Computed values

- Ir4PtAl5 in P4/mmm: PBEsol average volume per atom 13.6 Å³/atom
- NbRuNiAl in I-4m2: r2SCAN average volume per atom 14.0 Å³/atom
- Pt3PdCoNiSi6 in Pm: HISS average volume per atom 13.0 Å³/atom
- SrLiTeF in P4/nmm: HSE06 average volume per atom 22.1 Å³/atom
- SrGeF6 in P312: HSE06 average volume per atom 15.7 Å³/atom
- CaZn in Pm-3m: SevenNet-0 (machine-learned potential) average volume per atom 25.0 Å³/atom
- GeAs2Te4 in C2/m: rev-vdW-DF2 average volume per atom 27.8 Å³/atom
- BeAg2SnS4 in I-4: PET-OMat-S (machine-learned potential) average volume per atom 21.6 Å³/atom
- BaCeN2 in P63/mmc: HSE06 average volume per atom 18.1 Å³/atom
- Sc4Ta3NbO16 in C2: PBEsol average volume per atom 11.6 Å³/atom
- γ-MoNi3: EAM (force field) (remark: doubtful: it relaxed to a cell whose proportions differ from the given one's by over 8%) average volume per atom 12.0 Å³/atom [lab value: volume 11.90 Å³/atom (diffraction)]
- ordered PbSi0.5Ge0.5O3 in Fm-3m: PBEsol average volume per atom 10.7 Å³/atom